Computed values

In experiments on CdTe (F-43m), a = 6.44 Å (zincblende (B3)) and the density is 5.8 g/cm³ (approximate, rounded value). We ran DFT-PBEsol on zinc-blende CdTe and found that its a-axis length is 6.493 angstrom, its density ρ is 5.824 g cm⁻³, its average nearest-neighbour interatomic distance is 2.812 angstrom and its shortest interatomic contact is 2.812 angstrom.
Experimentally, Co (Fm-3m) has a = 3.54 Å and a density of 8.8 g/cm³ (fcc, 298 K). We ran DFT-PBEsol on fcc Co and found that its a-axis length is 3.463 angstrom, its density ρ is 9.423 g cm⁻³, its average nearest-neighbour interatomic distance is 2.449 angstrom and its avg. distance from Co to its 12 NNs is 2.449 angstrom.
We ran DFT-PBE on Sc3AlN4 (C2/m) and found that its a-axis length is 10.33 angstrom, its cell length b is 3.120 angstrom and its c is 5.427 angstrom.
We ran DFT-r2SCAN on Cd6S5Se (#156) and found that its a-axis length is 4.191 angstrom and its c is 20.47 angstrom.
When ordered Ta0.5Nb0.5Al3 (#12) is calculated with DFT-PBEsol, the a-axis length is 9.361 angstrom, the cell length b is 3.829 angstrom and the c is 7.661 angstrom.
As measured, BiSI (Pnma) has a = 8.46, b = 4.14, c = 10.15 Å (diffraction, on the paper's own axes) and a density of 6.6 g/cm³ (paraelectric phase I). We ran DFT-PBE on BiSI (#62) and found that its a-axis length is 8.837 angstrom, its cell length b is 4.196 angstrom, its c is 11.35 angstrom, its density ρ is 5.805 g cm⁻³, its average nearest-neighbour interatomic distance is 2.814 angstrom and its shortest interatomic contact is 2.608 angstrom.
We ran DFT-PBE on Se incorporated on the Cl sublattice (Se_Cl) (site 1 of 2) in ordered NaCl0.75Br0.25 (#71) (-0.75% equibiaxial strain parallel to (100), Se doping level 8.33%) and found that its a-axis length is 5.738 angstrom, its cell length b is 5.853 angstrom, its c is 11.45 angstrom, its average distance from the dopant site to its 6 nearest neighbors is 2.948 angstrom and its volumetric strain based on volume per atom is 0.868 %.
We ran DFT-PBE on GeSe2 (Fdd2) and found that its a-axis length is 11.78 angstrom, its cell length b is 24.19 angstrom and its c is 8.604 angstrom.